Simulation summary

rev-vdW-DF2 gives the (100) surface plane of monoclinic platinum gallium sulfide (PtGaS) [P2₁] (11.0 Å film) an EA of 5.16 eV. SOGGA predicts that a Ru-for-Rh substitution (Ru(Rh)) in CsCl-type RhMn (1 in 16) has a density of electronic states g(E) within roughly 0.4 eV on either side of the Fermi level of 0.785 states/eV per atom, a spin polarization near EF of 72.33 %, a total spin moment per cell of 63.59 μ_B and a maximum site-projected spin moment of 3.389 μ_B. AM05 predicts that a Tl-for-Al substitution (Tl(Al)) in 2H delafossite AlAgO₂ (1 in 8) (remark: doubtful: it includes the strain energy of another functional's geometry) has a substitutional energy of 7.87 eV. HISS gives the (001) surface of LiYF4 [I41/a] (10.7 Å film) an EA of 1.19 eV. PBEsol+DMFT gives rhombohedral lead ruthenium zirconium oxide (PbRu₂ZrO₆) [R3] a largest local d moment surviving at long times in the paramagnet of 0.745 μ_B and a largest instantaneous d-shell magnetic moment of 1.426 μ_B. GAM gives monoclinic scandium vanadium iron oxide (Sc₂VFeO₆) [P2₁/c] (remark: doubtful: it includes the strain energy of another functional's geometry) a formation energy of -2.18 eV atom⁻¹. HSE06 gives the (010) surface plane of monoclinic scandium zirconium antimonide (Sc₅ZrSb₆) [C2/m] (6.1 Å film) a vacuum work function of 3.96 eV. HSE06 gives tetragonal lutetium scandium niobium silicide (LuScNb₂Si₂) [P4mm] (remark: doubtful: it includes the strain energy of another functional's geometry) an excess enthalpy over a mechanical mixture of P4/nmm ScNbSi and P4/nmm LuNbSi of 4.616 meV per atom. PBEsol predicts that orthorhombic nickel palladium copper silicide (NiPdCu₄Si₂) [Cmmm] has a density of electronic states g(E) within roughly 0.4 eV on either side of the Fermi level of 0.345 states/eV per atom and an excess enthalpy over a mechanical mixture of I4/mmm NiCu₂Si and I4/mmm PdCu₂Si of 15.29 meV per atom. PBEsol predicts that a Sn-for-Cr substitution (Sn(Cr)) (site 1 of 2) in orthorhombic chromium carbide (Cr₃C₂) [Cmcm] (1 in 18) has a density of electronic states g(E) within roughly 0.4 eV on either side of the Fermi level of 0.744 states/eV per atom. SCAN+rVV10 predicts that the tetragonal SnBe₂SiP₄(100) surface [I-4] (10.5 Å film) has an ionization potential (IP) of 5.13 eV. LDA predicts that tetragonal intermetallic Fe₁₃CoIr₂ [P4/mmm] has a density of electronic states g(E) within roughly 0.4 eV on either side of the Fermi level of 1.003 states/eV per atom, a spin polarization near EF of 1.77 % and a maximum site-projected spin moment of 2.479 μ_B. PBEsol gives rhombohedral FeBiO₃ [R3c] a maximum site-projected spin moment of 3.389 μ_B. In the lab, FeBiO3 (R3c) shows an ordered moment of 4.11 μB (rhombohedrally distorted perovskite, single crystal, for Fe). r2SCAN+SOC predicts that neutral antisite Ti on the Zr sublattice (Ti(Zr)) in tetragonal ordered Zr₀.₅Ti₀.₅N [I4₁/amd] (32-atom cell, from the pure elements) has an E_f of 0.01 eV. WC predicts that the (11-20) surface of ZnIn4P4S [R3m] (4.1 Å film) has an EA of 3.59 eV. PBEsol predicts that Bi substituting for Te (site 2 of 2) in Ge6SSe3Te2 [P1] (1 in 8) (remark: doubtful: the cells may differ in a second way, such as a distortion that only some of them made, so their differences needn't come from the stated change) has a substitutional energy of 1.13 eV. HSE06 gives a Sn-for-vanadium substitution (Sn(V)) in cubic intermetallic V₃W₅ [Im-3m] (1 in 12) a density of electronic states g(E) within roughly 0.4 eV on either side of the Fermi level of 0.543 states/eV per atom. PET-OMat-S (machine-learned potential) predicts that monoclinic barium zinc aluminum germanide (BaZn₂AlGe) [C2] has a volume of 22.4 Å3/atom. MACE-MPA-0 (machine-learned potential) gives monoclinic intermetallic Mg₅HfAu₆ [C2/m] a VRH shear modulus G of 30.27 GPa, an E_Hill of 80.24 GPa, a VRH Poisson's ratio of 0.325, a polycrystalline longitudinal sound velocity of 3.242 km s⁻¹, an aggregate shear-wave velocity VS of 1.650 km s⁻¹ and a Debye temperature from elastic constants of 208.4 K. HSE06 predicts that orthorhombic cesium phosphide (Cs₂P₃) [Fmmm] has a theoretical density of 3.253 g/cm³, a mean NN distance of 2.750 angstrom, a unit cell dimension a of 9.521 angstrom, a b-axis length of 10.09 angstrom, a c-axis length of 15.25 angstrom and an average nearest-neighbor distance around P (CN = 2) of 2.142 angstrom. Experiment gives it a = 9.438, b = 9.972, c = 14.999 Å (diffraction, on the paper's own axes). vdW-DF-C09 gives monoclinic potassium gold cadmium sulfide (KAuCdS₂) [P2/c] a me* of 0.39 m₀. PBEsol gives a neutral Ba vacancy in BaMgS2O8 [R-3] (48-atom cell) a total spin moment per cell of 2 μ_B and a maximum site-projected spin moment of 0.099 μ_B. r2SCAN gives a freestanding sheet of Bi₂Sb₂TeSe₅ (remark: doubtful) an ionization potential (IP) of 5.79 eV. PBEsol gives a vanadium-for-Ta substitution (4-fold site) in orthorhombic ordered Ta₅Ge₂.₅Si₀.₅ [F222] (1 in 20) a density of electronic states g(E) within roughly 0.4 eV on either side of the Fermi level of 0.403 states/eV per atom. HSE06 predicts that the monoclinic intermetallic Au₄Cu₂Zn₃(001) surface [C2/m] (5.9 Å film) (remark: doubtful: it includes the strain energy of another functional's geometry) has a surface energy of 0.88 J/m². HSE06 predicts that a slab model of the (110) surface of manganese bismuth oxide (MnBiO₄) (about 8 Å thick (on the ordered crystal's own axes), with S for the outermost O) has a vacuum work function of 6.19 eV. PBEsol gives Zn4In4GaGe3 [P1] a volume of 19.6 Å3/atom. WC gives cubic lithium barium platinum oxide (LiBa₂PtO₆) [Fm-3m] a density of electronic states g(E) within roughly 0.4 eV on either side of the Fermi level of 0.726 states/eV per atom. r2SCAN+rVV10 gives Ni3Ge2 [R-3m] a density of electronic states g(E) within roughly 0.2 eV on either side of the Fermi level of 0.564 states/eV per atom. PBEsol predicts that a (010) film of Cs2Se (about 10 Å thick, with Tl for the outermost Cs) has an EA of 2.41 eV. MACE-MPA-0 (machine-learned potential) predicts that tetragonal intermetallic Ru₂Pt₂NiAl₅ [P4/mmm] has a volume of 13.6 Å3/atom. HSE06 predicts that a neutral Ni vacancy (V(Ni)) in hexagonal intermetallic Y₅NiPb₃ [P6₃/mcm] (36-atom cell, from the pure elements) (remark: doubtful: it includes the strain energy of another functional's geometry) has an E_f of 0.17 eV.